Calculated properties

With PBE, we obtain for ScCrO<sub>3</sub> in R3c, rhombohedral a largest local magnetic moment (spin contribution) of 2.786 μB. Experiment gives ScCrO3 (Pnma) an ordered moment of 2.7 μB (for Cr, 1.5 K, neutron powder diffraction).
With PBE, we obtain for spinel CoCr<sub>2</sub>O<sub>4</sub> (remark: not the ground state) a largest local magnetic moment (spin contribution) of 2.887 μB.
With PBE, we obtain for NaFeO<sub>2</sub> in C2/m, monoclinic a largest local magnetic moment (spin contribution) of 3.802 μB. Measurements on NaFeO2 (β, Pna21) find an ordered moment of 4.2 μB (for Fe, 290 K).
Calculations on indium at the lead position (In<sub>Pb</sub>) (4-fold site) in antiferroelectric orthorhombic PbHfO<sub>3</sub> (sublattice concentration 1/8) with r2SCAN+rVV10 yield a largest local magnetic moment (spin contribution) of 0.155 μB.
Calculations on Pb6Zr3Ti3O17Cl in Cm with PBE (remark: doubtful) yield a largest local magnetic moment (spin contribution) of 0.097 μB.
With PBE, we obtain for neutral antisite arsenic on the gallium sublattice (As<sub>Ga</sub>) (site 5 of 5) in Ga<sub>5</sub>AlPAs<sub>5</sub> in Pm, monoclinic (24 atoms/cell) a largest local magnetic moment (spin contribution) of 0.008 μB.
Calculations on a slab cut parallel to the (111) plane of Au (~9 Å thick, outermost Au replaced by Mo) with PBEsol yield a largest local magnetic moment (spin contribution) of 0.000 μB.
Calculations on MgNiF4 in Cmmm with PBEsol yield a largest local magnetic moment (spin contribution) of 1.686 μB.
Calculations on NaCrSe<sub>2</sub> in R-3m, rhombohedral with PBE+U yield a largest local magnetic moment (spin contribution) of 3.446 μB. In the lab, NaCrSe2 (R-3m) shows an ordered moment of 2.3 μB (for Cr, neutron diffraction).
Calculations on HfVO<sub>4</sub> in Pmn2<sub>1</sub>, orthorhombic with r2SCAN+rVV10 yield a largest local magnetic moment (spin contribution) of 1.048 μB.
Calculations on the (11-20) face of AgCrS<sub>2</sub> in R3m, rhombohedral (6.9 Å slab) with vdW-DF-cx yield a largest local magnetic moment (spin contribution) of 3.080 μB.
With PBE, we obtain for Cs<sub>2</sub>MnF<sub>6</sub> in Fm-3m, cubic a largest local magnetic moment (spin contribution) of 2.831 μB.
With PBE, we obtain for a neutral vacancy on the aluminum sublattice (V<sub>Al</sub>) in ZnCdAl<sub>4</sub>O<sub>8</sub> in F-43m, cubic (28 atoms/cell) a largest local magnetic moment (spin contribution) of 0.417 μB.
Calculations on a neutral vacancy on the oxygen sublattice (v<sub>O</sub>) (site 1 of 3) in CaV<sub>2</sub>O<sub>6</sub> in C2/m, monoclinic (27 atoms/cell) with PBE (remark: doubtful) yield a largest local magnetic moment (spin contribution) of 0.435 μB.
With AM05, we obtain for the (11-20) surface of MnZn4Se5 in R3m (8.2 Å film) a largest local magnetic moment (spin contribution) of 4.698 μB.
Calculations on the (100) face of WTiO<sub>4</sub> in Imm2, orthorhombic (4.0 Å slab) with r2SCAN yield a largest local magnetic moment (spin contribution) of 1.090 μB.
Calculations on Si<sub>6</sub>CN<sub>7</sub> in P1, triclinic (middle dopant–dopant configuration) with PW91 yield a largest local magnetic moment (spin contribution) of 0.586 μB.
Calculations on Pr<sub>2</sub>Co<sub>2</sub>I in P6<sub>3</sub>/mmc, hexagonal with LDA yield a largest local magnetic moment (spin contribution) of 0.000 μB.
With PBE, we obtain for InSi<sub>19</sub>C<sub>20</sub> in R3m, rhombohedral (remark: doubtful: the moment doesn't fit the electron count, so bands are partly filled on this k-mesh) a largest local magnetic moment (spin contribution) of 0.129 μB.
Calculations on a nanosheet of Mg<sub>2</sub>Fe<sub>2</sub>Cl<sub>2</sub>I<sub>5</sub>Br with PBE yield a largest local magnetic moment (spin contribution) of 3.322 μB.
Calculations on the (100) face of RhCuF<sub>8</sub> in Imm2, orthorhombic (9.3 Å slab) with r2SCAN+rVV10 yield a largest local magnetic moment (spin contribution) of 1.670 μB.
Calculations on the (11-20) face of TiClF in P6<sub>3</sub>/mmc, hexagonal (8.1 Å slab) with r2SCAN yield a largest local magnetic moment (spin contribution) of 0.860 μB.
With r2SCAN, we obtain for neutral antisite titanium on the antimony sublattice (Ti<sub>Sb</sub>) in half-Heusler TiCoSb (24 atoms/cell) a largest local magnetic moment (spin contribution) of 0.426 μB.
Calculations on a slab cut parallel to the (001) plane of Zr<sub>2</sub>Ag (~12 Å thick, outermost Zr replaced by Ti) with optB86b-vdW yield a largest local magnetic moment (spin contribution) of 1.236 μB.